magnesium zinc sulfide (MgZn3S4) (P3m1, trigonal), on the lattice of MgCd3S4; vdW-DF-cx; calculated smallest direct gap 1.730 eV; vs experiment: Zn0.75Mg0.25S (alloy, P63mc): band gap = 3.95 eV (film, 300 K, optical transmission)
YSc2InN4 (P4mm), +2.25% biaxial strain in the (001) plane; GW (G0W0 from r2SCAN); calculated smallest direct gap 1.434 eV
GeSb2S4 (R-3m, rhombohedral), -2% biaxial strain in the (0001) plane; HSE06; calculated smallest direct gap 0.764 eV
Bi3AsS3Te3 (Pm); HSE06+D3(BJ); calculated smallest direct gap 0.635 eV; hole mass (harmonic mean over directions) 0.161 m_e
BeLi2SiTe4 (I-4, tetragonal), at 4 GPa; HSE06; calculated smallest direct gap 2.344 eV
YBaTe2F (P4/mmm, tetragonal); AM05; calculated smallest direct gap 0.709 eV
lead mercury zinc telluride (PbHg2ZnTe4) (R3m, rhombohedral), on the lattice of CdHg2ZnTe4; r2SCAN; calculated smallest direct gap 0.698 eV
MgHg4Se2Te3 (I-4m2); HISS; calculated smallest direct gap 0.567 eV
GeSe2 (R-3m), on the lattice of HfSe2; HSE06+D3(BJ) (remark: doubtful); calculated smallest direct gap 0.682 eV; vs experiment: unstrained GeSe2 (P21/c): band gap = 2.74 eV (at an unstated temperature)
Sr2GeI6 (R-3m, rhombohedral); HSE06+D3(BJ); calculated smallest direct gap 2.773 eV; hole mass (harmonic mean over directions) 1.336 m_e; shear modulus (Hill average) 8.63 GPa; Young's modulus (Hill average) 22.02 GPa; elastic constant C11 31.82 GPa; elastic constant C12 9.59 GPa
AlGaB3N5 (R3m, rhombohedral), -0.75% biaxial strain in the (0001) plane; HSE06; calculated smallest direct gap 4.672 eV; energy relative to the unstrained cell 1.836 meV/atom; mean in-plane stress, positive in tension -5.115 GPa
KGeP (P3m1, trigonal); QSGW; calculated smallest direct gap 1.913 eV